{"formula": "In6Se7", "sg": "P21/m", "experiment": "In6Se7 (P21): volume = 25.55 Å³/atom (diffraction)", "xc": "PET-OMAD-S (machine-learned potential)", "atomic volume [A^3/atom]": 25.3}
{"formula": "AsB2Sb", "sg": "P3m1", "case": "-2.4% biaxial strain in the (0001) plane", "xc": "r2SCAN+rVV10", "theoretical minimum direct band gap [eV]": 1.763}
{"formula": "ordered W0.75Mo0.25S1.5Se0.5", "sg": "P3m1", "xc": "GFN1-xTB (tight binding)", "atomic volume [A^3/atom]": 17.5}
{"formula": "WMoC2", "sg": "R-3m", "case": "on the lattice of TaMoC2", "xc": "PBE", "average DOS within approximately ±0.2 eV of the Fermi level [states/eV per atom]": 0.595, "average Fermi velocity [10⁵ m/s]": 5.956}
{"formula": "ordered PbHf0.5Ti0.5O3", "sg": "Pmm2", "xc": "PBE", "maximum first-shell bond length around oxygen [Å]": 2.102}
{"formula": "N2OSiTi", "sg": "Cc", "xc": "PBEsol", "remark": "doubtful", "CBM effective mass [m0]": 3.86}
{"formula": "AlAs2In2Sb", "sg": "Imm2", "xc": "PET-OMat-S (machine-learned potential)", "atomic volume [A^3/atom]": 29.6}
{"formula": "Zn2STe", "sg": "P-4m2", "case": "-3% biaxial strain in the (001) plane", "xc": "PBE", "atomic volume [A^3/atom]": 23.9}